Crystal & Space group & System & Method & Calculated minimum direct band gap [eV] & experiment \\
\hline
zinc-blende LiBr & - & - & rSCAN & 5.555 & LiBr (Fm-3m): band gap = 7.6 eV \\
ordered AlP₀.₇₅As₀.₂₅ & P-4m2 & at the lattice parameters of Ga₄P₃As & HSE06@PBE & 2.165 & - \\
CaCdC₂O₆ & R-3 & - & GW (G0W0@PBE) & 6.916 & - \\
cubic BAs & F-43m & at 6 GPa & GW (G0W0@PBE) & 4.164 & BAs (F-43m) at ambient pressure: smallest direct gap = 4.12 eV (298 K, ellipsometry) \\
zinc-blende BeTe & - & - & revTPSS & 3.839 & smallest direct gap = 4.1 eV (298 K) \\
beta-cristobalite SiO2 & I-42d & -4.5% biaxial strain in the (110) plane & HSE06@PBE & 8.060 & unstrained SiO2 (P42/mnm): optical gap = 8.75 eV (single crystal, 290 K, optical absorption threshold) \\
zinc-blende AlP & - & - & revPBE+D3 & 3.500 & smallest direct gap = 3.62 eV (experimental value from Madelung's handbook) \\
ferroelectric LiNbO₃ & - & external pressure of 4 GPa & LAK & 4.062 & LiNbO3 (R3c) at ambient pressure: smallest direct gap = 3.9 eV (single crystal, 298 K, direct transition) \\
wurtzite CdS & P63mc & +0.5% biaxial strain in the (0001) plane & PBE & 1.089 & unstrained CdS (P63mc): band gap = 2.42 eV \\
HfPdSi & F-43m & - & rev-vdW-DF2 & 1.538 & - \\
α-LiAlO2 & R-3m & - & LDA & 6.495 & - \\
ordered In₀.₅Al₀.₅P & P-4m2 & - & PBEsol & 1.656 & In0.5Al0.5P (zincblende random alloy, F-43m): smallest direct gap = 2.6 eV (film, low-temperature optical absorption) \\